According to GAM, the CoSr3C3N3(0001) surface (P63/m, #176) (8.0 Å slab) (remark: doubtful: it includes the strain energy of another functional's geometry) has a surface formation energy of 0.59 J m-2. At the BEEF-vdW level, Te-site I (site 1 of 4) in Mo2TiWTe8 (P-6m2, #187) (1 out of 24) shows an average DOS within approximately ±0.4 eV of the Fermi level of 0.413 states/eV per atom. According to hybrid DFT (HSE06), the ZnHf2(100) surface (I4/mmm, #139) (8.0 Å slab) has a computed bandgap of 0.00 eV. At the MACE-MPA-0 (machine-learned potential) level, V8W (I4/mmm) shows a B0 of 197 GPa. At the optPBE-vdW level, SnLiS2 (R-3m, #166) shows a computed bandgap of 0.00 eV. According to DFT (LDA), the Sn3Mg4(110) surface (Immm, #71) (7.9 Å slab) has a workfunction of 4.03 eV. According to r2SCAN+rVV10, ZnNi12Sb3 (P4/mmm, #123) has a formation energy from the elements of -0.12 eV/atom. According to DFT (PBEsol), C-site B in MgCN2 (I-42d, #122) (1 out of 8) has a substitution energy of 1.14 eV. According to hybrid DFT (HSE06), Pd5Co (R32, #155) has an average DOS within approximately ±0.4 eV of the Fermi level of 0.641 states/eV per atom, a spin polarization around the Fermi energy of -49.00 % and a largest atomic spin magnetic moment of 2.636 μB. According to r2SCAN+rVV10, the Sn6Fe4Mg(001) surface (I-42m, #121) (9.5 Å slab) has a computed bandgap of 0.00 eV. According to DFT (r2SCAN), the (010) surface of Sc3RhCo2Ge3 (Amm2) (11.0 Å film) has a surface formation energy of 2.12 J m-2. At the revTPSS level, Pt2WSi3 (Pmc21, #26) (remark: doubtful: it includes the strain energy of another functional's geometry) shows a formation energy from the elements of -0.59 eV/atom. According to DFT (PBEsol), neutral Ag on the Pt site (6-fold site) in Ag6Pt7 (R-3m, #166) (52 atoms per supercell) has an average DOS within approximately ±0.4 eV of the Fermi level of 0.524 states/eV per atom. According to DFT (PBEsol), MgNaRb2F6 (I4/mmm, #139) has an average DOS within approximately ±0.4 eV of the Fermi level of 1.430 states/eV per atom. At the hybrid DFT (HSE06) level, the Ni2SrGe2(101) surface (I4/mmm, #139) (11.5 Å slab) shows a computed bandgap of 0.00 eV. In experiments on bulk Ni2SrGe2 (ThCr2Si2 type, I4/mmm), the band gap is 0 eV (a metal, no gap). According to hybrid DFT (HSE06), Rb4I3BrF4 (Amm2) has a density of 3.975 g/cm^3, an avg. NN distance rNN of 2.634 angstrom, a unit-cell edge length a of 5.923 angstrom, a lattice parameter b of 5.908 angstrom, a lattice parameter c of 20.97 angstrom and an average distance from I to its 2 nearest neighbors of 2.599 angstrom. According to DFT (PBEsol), the BiPr2O2(101) surface (I4/mmm, #139) (3.8 Å slab) (remark: doubtful) has a net magnetization of 0.73 μB/atom. At the DFT (r2SCAN) level, Be substituting for Si in Cu2HgSiS4 (Pmn21) (1 in 4) shows a unit-cell edge length a of 7.567 angstrom, a lattice parameter b of 6.429 angstrom, a lattice parameter c of 6.264 angstrom, an average nearest-neighbor distance at the 4-coordinate dopant site of 2.104 angstrom and a change in cell volume per atom of -0.869 %. At the MGGAC level, wolframite-type NiMoO4 (P2/c) shows a largest atomic spin magnetic moment of 1.658 μB. As measured, NiMoO4 (C2/m) has an ordered moment of 1.45 μB (for Ni, 1.5 K, neutron powder diffraction). According to HISS, Mn2ZrWO8 (Cmmm) (remark: not the ground state) has a largest atomic spin magnetic moment of 3.553 μB. According to DD-r2SCANH, the neutral O vacancy (site 1 of 4) in Ga2SrB2O7 (Cmcm, #63) (48 atoms per supercell) has a computed widest gap in the density of states around EF of 6.845 eV and a computed HOMO-LUMO energy gap ΔEHL of 6.845 eV. At the DFT (PBEsol) level, ZnPt2Sc (P4/mmm, #123) shows a lowest optical-branch frequency at the BZ center (negative for an imaginary mode) of 102.0 cm-1. At the DFT (r2SCAN) level, Mg5La2Y (C2/m) shows an average DOS within approximately ±0.4 eV of the Fermi level of 0.767 states/eV per atom. According to rev-vdW-DF2, the neutral Sn vacancy in 1T-SnS2 (27 atoms per supercell) (remark: doubtful: the moment doesn't fit the electron count, so bands are partly filled on this k-mesh) has a total magnetization of the cell of 3.781 μB and a largest atomic spin magnetic moment of 0.342 μB. According to hybrid DFT (HSE06), the neutral Te vacancy (site 4 of 6) in Zn3Cd2MgTe6 (Pmm2, #25) (24-atom host supercell, chemical potentials taken from the elemental phases) (remark: doubtful: it includes the strain energy of another functional's geometry) has a formation enthalpy of 3.30 eV. At the DFT (LDA) level, a neutral In-on-Ga antisite in InGa2AlAs4 (C2/m) (32-atom cell) shows an average DOS within approximately ±0.4 eV of the Fermi level of 0.385 states/eV per atom. At the DFT (LDA) level, IrMo2ReTa4 (Pmmm, #47) shows a V/N of 15.9 A^3/atom. At the DFT (PBEsol) level, ScMnRuSi2 (I-4m2) shows an average DOS within approximately ±0.4 eV of the Fermi level of 0.531 states/eV per atom, a spin polarization around the Fermi energy of -10.86 %, a G_VRH of 71.06 GPa, a Hill Young's modulus EH of 186.1 GPa, an elastic stiffness constant C11 of 231.1 GPa and an elastic stiffness constant C12 of 127.2 GPa. At the DFT (PBEsol) level, Se-site Sb in Ba4SeTe3 (Cmmm, #65) (1 out of 4) shows a total magnetization of the cell of 1 μB and a largest atomic spin magnetic moment of 0.496 μB. According to DFT (r2SCAN), stannite ZnCu2GeS4 (I-42m, #121) has a unit-cell edge length a of 5.282 angstrom and a lattice parameter c of 10.62 angstrom. In the lab, it shows a = 5.34 Å. According to r2SCAN+rVV10, the Ge3SSeTe(010) surface (Cm, #8) (5.9 Å slab) (remark: doubtful: it includes the strain energy of another functional's geometry) has a surface formation energy of 0.47 J m-2. According to DFT (r2SCAN), CrMo8 (I4/mmm, #139) has a V/N of 15.2 A^3/atom.